[r2SCAN meta-GGA] (12-32)-oriented Ca3Al2O6 surface (R-3, no. 148): surface energy per unit area = 1.42 J/m^2
[r2SCAN meta-GGA] C15 YRh2: crystal density = 9.29 g/cc, ΔE vs. competing phases = -84 meV/atom, cohesive energy per atom = 5.77 eV atom⁻¹, electronic DOS g(E_F) = 0.48 per eV per atom
[r2SCAN meta-GGA] CaAlO(BO3) (Ccc2, no. 37): mean atomic volume = 12.9 Å3/atom; vs experimental value: volume = 12.89 Å³/atom (diffraction)
[DFT (PBEsol)] ordered Ge0.125Si0.875 (P-43m, no. 215), carriers: holes, per-atom: 0.1: superconducting transition temperature at a doping of 0.1 holes per atom = 0.4 K, T_c (anisotropic, 0.1 holes/atom) = 0.4 K, EPC constant λ for p-type doping of 0.1 holes/atom = 0.35, Allen–Dynes logarithmic average frequency (0.1 holes/atom) = 27.4 meV
[r2SCAN meta-GGA] YTa2Ru3 (P-3m1, no. 164): net spin moment = 0.00 μB/atom
[HSE06 hybrid DFT] SrTeO4 (Pbcn, no. 60): calculated energy band gap = 4.36 eV
[r2SCAN+rVV10] PaCl4F (I4/m): shear modulus of elasticity = 11 GPa, E-modulus = 27 GPa
[r2SCAN meta-GGA] CuAlTe2 (I-42d): κ_ph,a (300 K, r2SCAN BTE) = 9.80 W/mK, b-axis κ_l at T = 300 K obtained by solving the BTE with the r²SCAN functional = 9.80 W/mK, κ_L along c at 300 K (r2SCAN-BTE) = 9.70 W/mK, Λ at κ_cum/κ_L = 0.5 (r2SCAN phonon BTE, 300 K) = 149.8 nm, directionally averaged lattice thermal conductivity κ_l at 300 K for a monoisotopic composition (Peierls–Boltzmann equation, r2SCAN) = 10.00 W/mK, Γ_4ph/Γ_total of heat-carrying phonons at 300 K (r2SCAN, BTE) = 16.3 %; vs experimental value: thermal conductivity = 0.0325 W/(cm K), or 3.25 W/(m K) (chalcopyrite), thermal conductivity = 3.2 W/(m K) (chalcopyrite)
[HSE06 hybrid DFT] Ca3Bi2O (Cmcm): mean atomic volume = 26.9 Å3/atom
[AMSET without the carriers' screening of phonons (r2SCAN's bands fitted to HSE06's, with spin-orbit coupling)] Mg2TeSe (R3m): relative contribution of polar optical phonons to electron scattering in the pure crystal at 600 K = 97 %, n-type power factor anisotropy at 600 K (AMSET, best-axis peak over worst-axis value at the same doping) = 1.0, n-type PF_max at 600 K (AMSET, best axis) = 3.3 μW/(cm K²), σ (AMSET, n_e = 10¹⁹ cm⁻³, T = 600 K) = 76 S/cm, AMSET-calculated mobility at 600 K for an electron concentration of 10¹⁹ cm⁻³ = 47 cm² V⁻¹ s⁻¹
[r2SCAN+U] InMoO3 (P-1), (112) surface: surface energy per unit area = 0.92 J/m^2
[r2SCAN meta-GGA] Gd4AsSe3 (R-3m, no. 166): B_0 = 79 GPa
[r2SCAN meta-GGA] (110)-oriented Ti3Al2O surface (P4_132, no. 213): workfunction = 4.04 eV
[r2SCAN, from the optical spectrum] In3Te2 (R-3m, no. 166): Drude plasma energy ħω_p = 4.45 eV
[HSE06 hybrid DFT] Ba3V4O13 (C2/c, no. 15): calculated energy band gap = 4.68 eV
[r2SCAN meta-GGA] Na2Bi4O7 (C2/c, no. 15): crystal density = 6.60 g/cc, ΔE vs. competing phases = 0 meV/atom, cohesive energy per atom = 3.80 eV atom⁻¹
[r2SCAN+U+rVV10] K2Mn3Br8 (R-3m) (remark: the magnetic order is undecided): largest atom-resolved magnetic moment = 4.57 μB, J_s = 0.43 T, E(lowest non-FM order) − E(FM) = 0.0 meV per magnetic atom
[r2SCAN+D4] As2Se3 (R-3m, no. 166): mean atomic volume = 23.2 Å3/atom; vs experimental value: As2Se3 (P21/c): volume = 25.62 Å³/atom (diffraction)
[a photodiode's simulation (drift-diffusion, with HSE06's gap and AMSET on r2SCAN's bands)] PbBi2Se4 (R-3m), wavelength: 1000, thickness: 2500, diameter: 13, bias: 5, gap: HSE06, bands: semilocal: photodiode f_3dB = 10.83 GHz, quantum efficiency at a wavelength of 1000 nm = 100 %, product of 3 dB bandwidth and QE = 10.83 GHz, saturation current density J_sat = 3570.5 A/cm²
[Boltzmann equation in r2SCAN+U] spinel MgRh2O4, temperature: 300: mean phonon thermal conductivity κ_ph at 300 K calculated using r2SCAN with a Hubbard U correction = 55.97 W/mK, κ_lat along the lowest-conductivity axis (T = 300 K, BTE, r²SCAN+U) = 55.97 W/mK, ratio of maximum to minimum directional lattice thermal conductivity at 300 K from the Boltzmann transport equation with r2SCAN+U = 1.00, average frequency-normalised phonon broadening at 300 K from r2SCAN+U Boltzmann transport calculations = 0.46 %, relative contribution of phonon coherences to the lattice thermal conductivity at 300 K (BTE, r2SCAN+U) = 0.70 %
[anisotropic Eliashberg theory in r2SCAN] Na7Tl (Fm-3m, no. 225): superconducting transition temperature from anisotropic Eliashberg theory with the r2SCAN functional = 0.0 K
[r2SCAN+U] SrCu2(SeO3)2Cl2 (P2_1, no. 4): largest atom-resolved magnetic moment = 0.70 μB, J_s = 0.00 T, E(lowest non-FM order) − E(FM) = -7 meV per magnetic atom
[r2SCANh] Sr2CaWO6 (Pmmn, no. 59): mean atomic volume = 14.2 Å3/atom; vs experimental value: Sr2CaWO6 (P21/c): volume = 13.84 Å³/atom (293 K, diffraction)
[AMSET without the carriers' screening of phonons (r2SCAN's bands fitted to HSE06's, with spin-orbit coupling)] Ag2ZnIn2S5 (Cm, no. 8): relative contribution of polar optical phonons to hole scattering in the pure crystal at 900 K = 90 %, p-type power factor anisotropy at 900 K (AMSET, best-axis peak over worst-axis value at the same doping) = 36.8, doping-optimised p-type AMSET power factor along the most favourable axis at 900 K = 11.1 μW/(cm K²), hole conductivity σ_p from AMSET (10¹⁹ holes/cm³, 900 K) = 7 S/cm, hole mobility at p = 10¹⁹ cm⁻³ and 900 K (AMSET) = 4 cm² V⁻¹ s⁻¹